DFT results

TaVSn<sub>2</sub> (space group Imm2)
functional: PET-MAD-S 1.6 (machine-learned potential)
volume: 21 Å³/atom

D022 VPd<sub>3</sub> (space group I4/mmm), -2% biaxial strain in the (001) plane
functional: HISS
remark: doubtful
volume: 15 Å³/atom
experimental value: unstrained VPd3 (I4/mmm): volume = 14.34 Å³/atom (diffraction)

Hf2GaN (space group P63/mmc)
functional: PBEsol
volume: 15 Å³/atom

Li3TlI4 (space group Cmmm)
functional: r2SCAN
volume: 32 Å³/atom

Ba<sub>2</sub>ScZrO<sub>6</sub> (space group Fm-3m)
functional: PBEsol
volume: 14 Å³/atom

In3GaP3As (space group Amm2)
functional: PBEsol
volume: 25 Å³/atom

WAg2Cu (space group Pmmm)
functional: optB88-vdW
volume: 16 Å³/atom

Hg<sub>3</sub>In<sub>3</sub>As<sub>2</sub>PSe<sub>3</sub> (space group Cm)
functional: HSE06
volume: 28 Å³/atom

PbGaAlS4 (space group P4/nbm)
functional: PBEsol
volume: 23 Å³/atom

hexagonal trilithium phosphide
functional: SCAN
volume: 15 Å³/atom
experimental value: volume = 14.63 Å³/atom (167 K, diffraction)

RbIBr2 (space group R-3m)
functional: SCAN
volume: 38 Å³/atom

FeNi<sub>2</sub>HgN (space group P4/mmm)
functional: SevenNet-l3i5 (machine-learned potential)
volume: 12 Å³/atom

Zn5SSe4 (space group R3m)
functional: PBEsol
volume: 22 Å³/atom

Sr6PbO8 (space group Fm-3m)
functional: r2SCAN
volume: 18 Å³/atom

K2NiF4-type dirubidium manganese tetrafluoride
functional: PBEsol
remark: not the ground state
volume: 18 Å³/atom

SiGe<sub>4</sub>C (space group I-4m2), at 3 GPa
functional: r2SCAN
volume: 18 Å³/atom